First-principles data

MACE-MPA-0 (machine-learned potential) predicts that Ti$_{8}$Si$_{5}$Ge$_{3}$ (space group Cm, #8) (at 2 gigapascals) has an atomic volume of 15.1 Å3/atom. DFT-PBE gives W6Mo (space group Fmmm) (+2% biaxial strain in the (010) plane, other dimensions held) a DOS within ~0.2 eV of E$_{F}$ of 0.506 states/eV per atom, an E$_{strained}$ − E$_{unstrained}$ of 26.77 meV atom⁻¹ and an average of the two in-plane principal stresses (tension taken as positive) of 12.66 GPa. HSE06@PBE predicts that NaLiSO (space group P3m1, #156) has a theoretical energy gap of 1.49 eV. MACE-MPA-0 (machine-learned potential) gives CoNiCu$_{2}$ (space group R$\bar{3}$m, #166) a ΔH$_{f}$ of 0.07 eV/atom. DFT-PBEsol predicts that a 2D slab of Hf$_{2}$SSe$_{3}$ (+6% in-plane biaxial strain) has an electron affinity (EA) of 4.95 eV. PBEsol0 predicts that chalcopyrite CuAlS$_{2}$ (space group I$\bar{4}$2d, #122) (using the CuGaS$_{2}$ cell parameters) has a theoretical minimum direct band gap of 3.703 eV. When unstrained CuAlS2 (chalcopyrite, I-42d) is measured, the band gap is 3.5 eV. DFT-PBEsol predicts that SnGe$_{3}$ (space group P6$_{3}$mc, #186) (+0.5% equibiaxial strain in (0001)) has a cell length a of 4.187 Å, a c lattice constant of 13.64 Å, a theoretical density of 5.396 g/cm³, an average nearest-neighbour interatomic distance of 2.522 Å, a shortest Sn–neighbor distance in the first coordination shell of 2.599 Å and a longest Sn bond length in the first coordination shell of 2.642 Å. MACE-MPA-0 (machine-learned potential) predicts that KRbAu$_{2}$ (space group Fm$\bar{3}$m, #225) ((001) plane strained biaxially by -2.4%, remaining dimensions unchanged) has a min. optical phonon freq. at Γ (imag. as negative) of 26.24 1/cm. PBE+U predicts that LaMn$_{4}$Co$_{3}$O$_{12}$ (space group Im$\bar{3}$, #204) has a cell length a of 7.497 Å. SevenNet-l3i5+D3(BJ) (machine-learned potential) predicts that Ga$_{6}$AlN$_{3}$As$_{4}$ (space group R3m, #160) (+2% equibiaxial strain in (0001)) has an atomic volume of 18.0 Å3/atom. PET-OMat-S (machine-learned potential) gives CoNiB (space group Fmmm) a ΔH$_{f}$ of -0.26 eV/atom. rev-vdW-DF2 gives WOTe (space group P$\bar{6}$m2, #187) (using the WOSe cell parameters) an average nearest-neighbour interatomic distance of 2.412 Å and an average distance from the Te site to its 3 nearest neighbors of 2.713 Å. r2SCAN+rVV10 predicts that C49 TiSi$_{2}$ has a DOS within ~0.2 eV of E$_{F}$ of 0.252 states/eV per atom. DFT (LDA) predicts that TiV4Si3 (space group I4/mcm) (+3% biaxial strain in the (001) plane, other dimensions held) (remark: doubtful: the average over energy may be far from the value at the Fermi level itself, and can even change the other way) has a DOS within ~0.4 eV of E$_{F}$ of 0.886 states/eV per atom. PBE0@PBE gives KLi$_{3}$GeO$_{4}$ (space group P$\bar{1}$, #2) a theoretical minimum direct band gap of 6.198 eV. DFT-PBEsol predicts that ZrVSi$_{4}$ (space group F222, #22) has an atomic volume of 14.4 Å3/atom. DFT-r2SCAN predicts that MgGeN2 (space group P3m1) (+6.75% shear strain between [1-100] and [0001]) has a theoretical energy gap of 0.60 eV. Measurements on MgGeN2 (Pna21) find a band gap of 4.28 eV (film, optical transmittance). DFT-PBE gives YF$_{3}$ (space group Pm$\bar{3}$m, #221) a compression modulus of 73 GPa. DFT-PBEsol gives AlGaO$_{3}$ (space group R$\bar{3}$, #148) (+1.5% equibiaxial strain in (0001)) an atomic volume of 9.3 Å3/atom. DFT-HSE06 predicts that a 2D slab of CoPtBr$_{4}$ has a largest atomic spin magnetic moment of 2.624 μ_B. DFT-PBEsol predicts that Ti$_{3}$AlN$_{4}$ (space group P3m1, #156) has a theoretical density of 4.076 g/cm³, an average nearest-neighbour interatomic distance of 1.933 Å, a cell length a of 3.200 Å, a c lattice constant of 10.41 Å and an average distance from the Ti site to its 4 nearest neighbors of 1.972 Å. DFT-PBEsol gives Ga4Al2P5Sb (space group Cm) (-1.6% biaxial strain in the (010) plane) a theoretical energy gap of 0.63 eV. DFT-PBE predicts that Zn3GaAlO6 (space group R3m) (-1.5% uniaxial strain along [0001]) has an electron effective mass of 0.24 m0. DFT-PBE predicts that ScTaO$_{4}$ (space group I4$_{1}$/a, #88) has an atomic volume of 11.2 Å3/atom. HSE06@PBE predicts that HfWO$_{5}$ (space group Pmn2$_{1}$, #31) has a theoretical energy gap of 2.46 eV. r2SCAN+D3(BJ) gives Cd$_{2}$LiGe (space group F$\bar{4}$3m, #216) (at 3 gigapascals) a DOS within ~0.2 eV of E$_{F}$ of 0.337 states/eV per atom and a mean magnitude of the group velocity on the Fermi surface of 10.11 10⁵ m/s. EAM (force field) predicts that WMoCuAl5 (space group P4/mmm) (-3% biaxial strain in the (110) plane) has an atomic volume of 15.6 Å3/atom. MACE-MPA-0 (machine-learned potential) predicts that TiAu3Al8 (space group C222) (remark: without LO-TO splitting) has a highest phonon wavenumber at q = 0 (without LO–TO splitting) of 315 1/cm. PBE+U predicts that MgSb$_{2}$VO$_{6}$ (space group R3, #146) has a largest atomic spin magnetic moment of 1.020 μ_B. DFT-PBEsol gives TiNiSi2 (space group P4/mmm) a DOS within ~0.2 eV of E$_{F}$ of 0.481 states/eV per atom, a mean magnitude of the group velocity on the Fermi surface of 4.204 10⁵ m/s, a G$_{VRH}$ of 52.02 GPa, a polycrystalline Young's modulus (Hill) of 141.7 GPa, a C11 of 214.6 GPa and a C12 of 176.7 GPa. DFT-r2SCAN predicts that GaPb$_{3}$ (space group Fm$\bar{3}$m, #225) has a ΔH$_{f}$ of 0.13 eV/atom. PET-OMAD-S (machine-learned potential) gives AlGa$_{3}$P$_{4}$ (space group P$\bar{4}$3m, #215) (+3% equibiaxial strain in (001)) an E$_{strained}$ − E$_{unstrained}$ of 12.92 meV atom⁻¹ and an average of the two in-plane principal stresses (tension taken as positive) of 3.311 GPa.